Computed values

Li2Mg2In (R-3m) by GGA-PBE -> calculated bandgap 0.00 eV
BaPtIn3 (I4mm) by r²SCAN -> calculated bandgap 0.00 eV
CsBaSb (P6_3/mmc) by r²SCAN -> calculated bandgap 0.89 eV
PtTiO4 (Cmmm) by r²SCAN -> calculated bandgap 0.12 eV
LiZnSiPN4 (Pc) by r2SCAN+rVV10 -> calculated bandgap 4.43 eV
Cs2(NO2)Cl (Pmc2_1) by HSE06+D3 -> calculated bandgap 4.29 eV
Li3AgB4 (P-6m2) by r2SCAN+rVV10 -> calculated bandgap 0.00 eV
high-pressure orthorhombic FeP4 by r²SCAN -> calculated bandgap 1.10 eV; vs measured: FeP4 (monoclinic, P21/c): band gap 0.32 eV (300 K, thermal gap, twice the resistivity activation energy, resistivity vs temperature)
Na3NbSe4 (C2) by r2SCAN+rVV10 -> calculated bandgap 1.72 eV
Cs2SnGeBr6 (R3m) by HSE -> calculated bandgap 1.04 eV; vs measured: Cs2SnGeBr6 (alloy, Pm-3m): band gap 1.9 eV (diffuse reflectance)
BaIr2P2 (P3_121) by HSE -> calculated bandgap 0.50 eV
YZn3P3 (P6_3/mmc) by DD-r2SCANH with spin-orbit coupling -> calculated bandgap 0.80 eV
KAs3O4Cl2 (P1) by HSE -> calculated bandgap 3.85 eV
Ti4Mo2TcCu (P4/mmm) by GGA-PBE -> calculated bandgap 0.00 eV
α-Bi2O3 (P2_1/c) by DD-RSH-CAM with spin-orbit coupling -> calculated bandgap 3.47 eV; vs measured: band gap 2.8 eV (α, monoclinic)
BaAlSiH (P3m1) by HSE -> calculated bandgap 1.19 eV